Simulation summary

monoclinic TaNb5Bi6 (Cm, #8) was studied in LDA, where its ΔE_f equals 0.3 eV atom⁻¹.
Within PBE+U, KSrFeO3 (Cmce) is found to have a ΔE_f of -2.2 eV atom⁻¹.
tetragonal ZrO2 (-3.6% isotropic strain within the (110) plane) was studied in PBE (remark: doubtful), where its m_h* (harmonic average over directions) equals 1.072 m_e.
hexagonal Sr3ReH7 (P63/mmc, #194) was studied in RPBE, where its effective mass of electrons equals 1.01 m_e.
Within PET-OMAD-S (machine-learned potential), rhombohedral ScInO3 (R3c, #161) (-1.5% isotropic strain within the (0001) plane) is found to have a minimum optical phonon frequency ω_min at the Γ point (imaginary modes negative) of 140.6 cm^-1.
cubic CdGa2S4 (Fd-3m, #227) was studied in PBEsol, where its m_h* (harmonic average over directions) equals 0.674 m_e, its Voigt–Reuss–Hill shear modulus equals 26.82 GPa, its VRH Young's modulus equals 72.56 GPa, its elastic tensor component C11 equals 96.43 GPa and its elastic tensor component C12 equals 74.87 GPa. Experimentally, CdGa2S4 (I-4) has a hole mass of 0.59 m_e (single crystal, 10 K, analysis of measured exciton spectra).
Within LDA (VWN), SnPtSe4 (P2/m) (+1% biaxial strain in the (100) plane) (remark: doubtful: the gap is so narrow that the bands may be crossed or inverted) is found to have a theoretical smallest valence-to-conduction band gap at the same k-point of 0.425 eV.
Within LDA, B1 InN is found to have a B_0 of 181 GPa. When it is measured, the bulk modulus is 170 GPa (rocksalt).
trigonal Ag2AuAl (P3m1, #156) (under 2.5 GPa pressure) was studied in LAK, where its DOS near E_F (about ±0.2 eV) equals 0.169 states/eV per atom.
Within SevenNet-l3i5 (machine-learned potential), orthorhombic ordered Ge0.5Sn0.5O2 (Cmmm, #65) (uniaxial [010] strain of +3%, laterally clamped) is found to have a strain energy of 11.18 meV/atom and a uniaxial stress (+ tensile, − compressive) of 10.11 GPa.
monoclinic InGaAl2N4 (Pm, #6) was studied in SCAN, where its atomic volume equals 12 Å3/atom.
Within PET-OMat-S (machine-learned potential), trigonal AgCuSnBi (P3m1, #156) is found to have a Voigt–Reuss–Hill shear modulus of 13.97 GPa, a VRH Young's modulus of 38.62 GPa, an elastic tensor component C11 of 75.87 GPa, an elastic tensor component C12 of 50.28 GPa, an elastic tensor component C13 of 42.19 GPa and an elastic tensor component C33 of 71.78 GPa.